First-principles data

Compound, Symmetry, System, Method, Computed band gap [eV], experiment
Fe3Al3Si, "R-3m, No. 166", -, optB86b-vdW, 0.00, -
C28H30O2S2, "P-1, No. 2", under 2 GPa, HSE06+D3(BJ), 1.23, -
Ni2Co7, Immm, +2% biaxial strain in the (100) plane, r²SCAN, 0.00, -
MnPtS2, "R-3m, No. 166", -, LDA, 0.00, -
lanthanum yttriate (LaYO3), "P-6m2, No. 187", -, PBEsol, 1.75, -
yttrium monocarbide (YC), "Cmcm, No. 63", in the YB lattice, HISS, 0.00, -
Ti6RuTeSe, P-6, on the lattice of Zr6RuTeSe, revTPSS, 0.00, -
MgMoF6, "P-31c, No. 163", (0001)-plane biaxial strain: +1.6%, mBEEF, 0.65, -
CuAl2S3I, Cm, +1.5% uniaxial strain along [100], HSE03, 2.60, -
Cd3SbI3, Pm-3m, -, sX-LDA, 0.00, -
V2MoO8, "Cmm2, No. 35", -, HSE06, 2.06, -
ordered In0.25Ga0.25Al0.5P0.5Sb0.25As0.25, "Cm, No. 8", -, PBE0, 1.26, -
CaAl2ZrO6, "R3, No. 146", -, HSE06, 6.18, -
rhombohedral Ba2BiTaO6, -, -, HSE06, 3.60, "Ba2BiTaO6 (R-3): band gap 3.2 eV (film, 40 nm, optical absorption)"
Sr2AuGa, "R3m, No. 160", -, r²SCAN, 0.00, -
Sr3SnS, "Pm-3m, No. 221", -, mBJ, 0.30, -
Ta5Nb5Mn2, Pmm2, Pmm2 order with 52% unlike pairs, optB88-vdW, 0.00, -
D019 Fe3Ga, P63/mmc, -2% biaxial strain in the (0001) plane, PBEsol+DMFT, 0.00, -
HfOSe, "P4/nmm, No. 129", (110)-plane biaxial strain: -2.25%, HSE06, 1.44, -
CdBi2O6, C2, on the lattice of ZnBi2O6, PBEsol, 0.00, -
Sr2UPbO6, "Fm-3m, No. 225", -, PBEsol0, 3.02, -
Ti3Rh6SnPb2, Immm, -, HSE06, 0.00, -
K2Li2HfTe4, C2/m, -, HSE06, 1.10, -
Ta4ReTe10, "Cm, No. 8", (001)-plane biaxial strain: -1%, HSE06, 0.00, -